Formula	Symmetry	System	measured	Functional	Result
scandium sulfide (Sc₅S₆)	C2/m	-	-	DFT-PBEsol	net magnetization 0.00 μB per atom
NiSn	Pmmn	-	NiSn (P63/mmc): volume = 18.18 Å³/atom (diffraction)	DFT (r2SCAN)	cell volume per atom 16.6 Å³ per atom
tetragonal Na₂ZnSnS₄	-	-	-	r2SCAN+rVV10	density 3.11 g/cm³; energy relative to competing phases 48 meV per atom; E_coh 3.45 eV/atom
rutile GeO₂	-	neutral O-site vacancy (V_{O}), O-rich limit	-	r2SCANh	formation enthalpy 5.25 eV
3C-SiC	F-43m	wavelength: 589	-	HSE06 with independent particles, at 589 nm	n at 589 nm (HSE06, for ħω < direct E_g) 2.50; HSE06 birefringence at 589 nm (if below the direct band gap) 0.000
HgNi7Al16O32	Cm	-	-	r2SCAN+U	density 4.79 g/cm³; energy relative to competing phases 68 meV per atom
double perovskite Ba₂HoNbO₆	-	-	-	DFT (r2SCAN)	r2SCAN high-frequency relative permittivity 4.45
HgCd7Al8Sb8Te8	P1	-	-	HSEsol	E_f -0.37 eV/atom
platinum tin rhenium sulfide (Pt₇Sn₈ReS₈)	P1	-	-	r2SCANh	net magnetization 0.00 μB per atom
cesium vanadium selenide (Cs₃VSe₄)	I-43m	-	-	r2SCAN, averaged at 300 K, over all directions	⟨m_h*⟩ 2.30 m0
Pd2CuH2	I4/mmm	-	-	DFT (r2SCAN)	net magnetization 0.00 μB per atom
magnesium zinc beryllium oxide (Mg₁₁Zn₂₄BeO₃₆)	Fmm2	(100) facet	-	DFT (r2SCAN)	specific surface energy 1.18 J m-2